{"formula": "TaWSe4", "case": "sheet, +2.4% uniaxial strain along a shortest lattice vector", "xc": "GGA-PBE", "DOS near EF (about ±0.2 eV) [states/eV per atom]": 0.494, "energy difference ΔE with respect to the unstrained lattice [meV/atom]": 5.517, "in-plane uniaxial stress (+ tensile, − compressive) [N/m]": 2.207}
{"formula": "ZnAg2SiH8", "sg": "P3m1", "xc": "optB88-vdW", "remark": "doubtful: it includes the strain energy of another functional's geometry", "ΔEf [eV per atom]": 0.4}
{"formula": "δ′-NbN", "sg": "P63/mmc", "xc": "r²SCAN", "remark": "doubtful", "Fermi velocity averaged over the Fermi surface [10⁵ m/s]": 4.581}
{"formula": "CdPbSe2", "sg": "P3m1", "xc": "PET-OMAD-S (machine-learned potential)", "elastic tensor component C11 [GPa]": 47.38, "elastic tensor component C12 [GPa]": 28.79, "elastic tensor component C13 [GPa]": 30.68, "elastic tensor component C33 [GPa]": 60.46, "elastic tensor component C44 [GPa]": -15.67}
{"formula": "Pb9Si7", "sg": "Cm", "xc": "r²SCAN", "DOS near EF (about ±0.4 eV) [states/eV per atom]": 0.172}
{"formula": "CuNiRu2", "sg": "R3m", "xc": "PET-OMat-S (machine-learned potential)", "elastic tensor component C44 [GPa]": 85.57, "Hill-averaged Poisson ratio": 0.296, "aggregate compressional wave velocity VP [km s⁻¹]": 5.724, "shear sound speed (polycrystalline) [km s⁻¹]": 3.081, "ΘD (elastic) [K]": 437.7}
{"formula": "wurtzite indium monoantimonide", "case": "+1% biaxial strain parallel to (0001)", "xc": "DFT-LDA", "lowest q = 0 optical phonon frequency ν_opt (minus sign if imaginary) [cm-1]": 28.13}
{"formula": "RhPt", "sg": "R-3m", "case": "+1.6% biaxial strain in the (0001) plane", "xc": "GGA-PBEsol", "lowest q = 0 optical phonon frequency ν_opt (minus sign if imaginary) [cm-1]": 128.5}
{"formula": "NbTa2Ti3C6", "sg": "P3m1", "xc": "PET-MAD-S 1.6 (machine-learned potential)", "remark": "without LO-TO splitting", "highest optical phonon frequency at Γ [cm-1]": 688}
{"formula": "TaNb2N3", "sg": "P-3m1", "xc": "LAK", "DOS near EF (about ±0.2 eV) [states/eV per atom]": 0.436}
{"formula": "VHfO4", "sg": "Pc", "xc": "PET-OMat-S (machine-learned potential)", "modulus of rigidity (Hill average) [GPa]": 92.45, "Young's modulus (Voigt–Reuss–Hill average) [GPa]": 240.7, "Hill-averaged Poisson ratio": 0.302, "aggregate compressional wave velocity VP [km s⁻¹]": 6.613, "shear sound speed (polycrystalline) [km s⁻¹]": 3.525, "ΘD (elastic) [K]": 528.5}
{"formula": "Ti2ScKO6", "sg": "Amm2", "xc": "GGA-PBE", "direction-averaged hole mass mh (harmonic mean) [m_e]": 1.729}
{"formula": "MoTi4N5", "sg": "P-6m2", "xc": "PET-OMat-S (machine-learned potential)", "modulus of rigidity (Hill average) [GPa]": 188.3, "Young's modulus (Voigt–Reuss–Hill average) [GPa]": 459.5, "elastic tensor component C11 [GPa]": 528.6, "elastic tensor component C12 [GPa]": 127.1, "elastic tensor component C13 [GPa]": 122.5, "elastic tensor component C33 [GPa]": 676.3}
{"formula": "NbMnBr6", "sg": "P-31m", "xc": "r2SCAN+rVV10", "largest atomic spin magnetic moment [Bohr magnetons]": 4.361}
{"formula": "MoNbSe4", "sg": "P21/m", "xc": "PBE+D3(BJ)", "ΔEf [eV per atom]": -0.7}
{"formula": "HgCdMg2Te4", "sg": "Cm", "case": "+1% biaxial strain parallel to (010)", "xc": "HSE06@PBE", "calculated band-gap energy [eV]": 1.5}
{"formula": "HgRb2F4", "sg": "I4/mmm", "case": "fixed Cs2HgF4 cell", "xc": "PBE0@PBE", "calculated min. direct gap [eV]": 6.017}
{"formula": "Bi8Se9", "sg": "R-3m", "xc": "SevenNet-l3i5+D3(BJ) (machine-learned potential)", "modulus of rigidity (Hill average) [GPa]": 15.00, "Young's modulus (Voigt–Reuss–Hill average) [GPa]": 39.72, "elastic tensor component C11 [GPa]": 64.57, "elastic tensor component C12 [GPa]": 28.52, "elastic tensor component C13 [GPa]": 29.42, "elastic tensor component C33 [GPa]": 42.28}
{"formula": "Te8O", "sg": "C2", "xc": "HSE06@PBE", "calculated band-gap energy [eV]": 0.7}
{"formula": "D022 TaAl3", "sg": "I4/mmm", "xc": "GGA-PBE", "remark": "without LO-TO splitting", "highest optical phonon frequency at Γ [cm-1]": 345}
{"formula": "WTi3C4", "sg": "R-3m", "xc": "GGA-PBEsol", "length of lattice vector a [Å]": 3.040, "c-axis length [Å]": 29.92, "ρ [g/cc]": 7.812, "avg. NN distance rNN [Å]": 2.148, "shortest W nearest-neighbour distance [Å]": 2.156, "longest W–X distance (X = first-shell neighbor) [Å]": 2.156}
{"formula": "TiHfSr3O7", "sg": "I4mm", "case": "+2.4% biaxial strain parallel to (001)", "xc": "r²SCAN", "volume per atom [Å³ per atom]": 14}
{"formula": "Mo3WSe8", "sg": "Pmm2", "case": "-0.75% biaxial strain in the (010) plane", "xc": "PBE0", "calculated min. direct gap [eV]": 2.263}
{"formula": "nitrate of potash", "sg": "R3m", "xc": "GGA-PBE", "remark": "without LO-TO splitting", "highest optical phonon frequency at Γ [cm-1]": 1341}
{"formula": "beta-quartz beryllium difluoride", "xc": "r²SCAN", "volume per atom [Å³ per atom]": 12, "experiment": "volume = 12.43 Å³/atom (diffraction)"}
{"formula": "InAuO2", "sg": "P63/mmc", "case": "+2.4% uniaxial strain parallel to [11-20]", "xc": "GGA-PBEsol", "energy difference ΔE with respect to the unstrained lattice [meV/atom]": 2.878, "applied uniaxial stress (σ > 0 for tension) [GPa]": 2.758}
{"formula": "Al2NiNb", "sg": "I-4m2", "case": "+3% biaxial strain parallel to (001)", "xc": "MACE-MPA-0 (machine-learned potential)", "energy difference ΔE with respect to the unstrained lattice [meV/atom]": 18.10, "average in-plane normal stress (+ tensile, − compressive) [GPa]": 6.013}
{"formula": "Si6C5Ge", "sg": "P3m1", "xc": "WC", "DOS near EF (about ±0.4 eV) [states/eV per atom]": 0.150}
{"formula": "GaMg14Ba", "sg": "Amm2", "case": "+1% biaxial strain parallel to (010)", "xc": "PET-OMat-S (machine-learned potential)", "volume per atom [Å³ per atom]": 25}
{"formula": "ordered Cd0.5Hg0.5Br2", "sg": "P-4m2", "case": "+2% biaxial strain parallel to (001)", "xc": "PBE+D3(BJ)", "energy difference ΔE with respect to the unstrained lattice [meV/atom]": 1.286, "average in-plane normal stress (+ tensile, − compressive) [GPa]": 0.319}
{"formula": "VTiO4", "sg": "Cmmm", "case": "+1.6% biaxial strain parallel to (100)", "xc": "GGA-PBE", "calculated band-gap energy [eV]": 0.0}
{"formula": "rock-salt sodium hydride", "xc": "GGA-PBEsol", "volume per atom [Å³ per atom]": 14, "experiment": "volume = 14.53 Å³/atom (diffraction)"}